| Crystal | Space group | System | measured | Theory | Remark | Result |
|---|---|---|---|---|---|---|
| CaCu3B | P-6m2 | - | - | r2SCAN meta-GGA | - | ρλ product along [001] 6.155 10⁻¹⁶ Ω m² |
| Mg2CuPt3Zn6 | Imm2 | - | - | DFT-LDA | - | computed E_g 0.00 eV |
| monoclinic Al1 Ga2 P1 Sb2 | Cm, monoclinic | - | - | optB88-vdW | - | near-Fermi-level density of states (DOS, window half-width ≈ 0.4 eV) 0.064 states/eV per atom |
| triclinic F2 Ni1 O2 | P-1, triclinic | +2.4% uniaxial strain along [010] | - | HSE06 hybrid DFT | - | computed smallest direct gap 2.157 eV |
| tetragonal Al1 Cu2 In1 Se4 | I-4, tetragonal | +0.75% biaxial strain in the (001) plane | - | r2SCAN meta-GGA | - | lowest optical-branch frequency at the BZ center (negative for an imaginary mode) 59.88 cm^-1 |
| monoclinic Al1 O4 W1 | C2/m, monoclinic | -1% biaxial strain in the (001) plane | - | PET-OMAD-S+D3(BJ) (machine-learned potential) | - | lowest optical-branch frequency at the BZ center (negative for an imaginary mode) 163.8 cm^-1 |
| NbPd4 | I4/m | -0.5% biaxial strain in the (001) plane | - | HSE06 hybrid DFT | - | atomic volume 15.1 Å³/atom |
| VIr2Zn | P4/mmm | at 4 GPa | - | DFT (PBEsol) | - | atomic volume 13.3 Å³/atom |
| trigonal Hf3 S4 Se2 | P31m, trigonal | - | - | rev-vdW-DF2 | - | directionally averaged hole effective mass (harmonic mean) 0.390 m_0 |
| trigonal Hf1 Se2 Sn1 Te2 | P-3m1, trigonal | - | - | r2SCAN+rVV10 | without LO-TO splitting | maximum zone-center phonon frequency (no LO-TO splitting) 204 cm^-1 |
| Ruddlesden-Popper Ba2ZrO4 | - | -1.5% biaxial strain in the (001) plane | - | RS-DDH+SOC | - | computed smallest direct gap 5.571 eV |
| BaCuZnSn | R3m | on the lattice of BaCuZnAl | - | HSE06 hybrid DFT | - | computed E_g 0.00 eV |
| orthorhombic Cd1 Cu2 S4 Si1 | Pmn21, orthorhombic | +1.5% uniaxial strain along [010] | unstrained Cd1 Cu2 S4 Si1 (Pmn21): optical gap 2.52 eV (at an unstated temperature, by diffuse reflectance spectroscopy) | HSE06 hybrid DFT | - | computed smallest direct gap 2.355 eV |
| orthorhombic Ga1 Ni2 Sc2 | Immm, orthorhombic | - | - | PET-OMat-S (machine-learned potential) | without LO-TO splitting | maximum zone-center phonon frequency (no LO-TO splitting) 267 cm^-1 |
| orthorhombic Ba1 Br6 Cd1 Sr1 | Imm2, orthorhombic | - | - | BLYP | doubtful: it relaxed to a cell whose proportions differ from the given one's by over 8% | E_f -1.74 eV/atom |
| hexagonal Ag3 Au2 Mg3 | P-62m, hexagonal | - | - | AM05 | - | near-Fermi-level density of states (DOS, window half-width ≈ 0.2 eV) 0.293 states/eV per atom |
| tetragonal Ba2 F1 H1 I2 | P-4m2, tetragonal | - | - | r2SCAN meta-GGA | - | electron effective mass 0.53 m_0 |
| TlSb2O4Br | P4/mmm | - | - | TASK | - | directionally averaged hole effective mass (harmonic mean) 0.795 m_0; median energy of optical transitions 6.743 eV |
| trigonal Cd2 Mg1 S3 | P3m1, trigonal | - | - | GLLB-SC | - | electron effective mass 0.22 m_0 |
| rhombohedral Cd2 Mg1 O6 W1 | R3, rhombohedral | - | - | PET-OMat-S (machine-learned potential) | - | stiffness matrix element C44 58.02 GPa; Poisson's ratio (Hill) 0.297; longitudinal wave velocity of the polycrystalline aggregate 5.292 km/s; transverse elastic wave velocity in the polycrystal 2.843 km/s; Debye temperature from elastic wave velocities 410.9 K |
| tetragonal Ge1 Ni1 Pd1 | P4/nmm, tetragonal | +1.5% biaxial strain in the (110) plane, other dimensions held | - | r2SCAN meta-GGA | - | mean nearest-neighbor separation 2.418 Å; shortest bond length from Pd to its first coordination sphere 2.494 Å; maximum first-shell bond length around palladium 3.127 Å |
| NaIn2ClBr2 | I4/mmm | - | - | r2SCAN meta-GGA | - | calculated density 3.760 g/cm3; mean nearest-neighbor separation 2.912 Å; a-axis length 4.526 Å; c 19.31 Å; average distance from the Na site to its 6 nearest neighbors 3.062 Å |
| cubic ZnO2 | - | - | formation enthalpy -300 kJ/mol, or -1.04 eV/atom | r2SCAN+rVV10 | - | E_f -0.95 eV/atom |
| cubic Nb1 Rh1 Sn1 | F-43m, cubic | -0.75% uniaxial strain along [111] | - | r2SCANh | - | computed E_g 1.35 eV |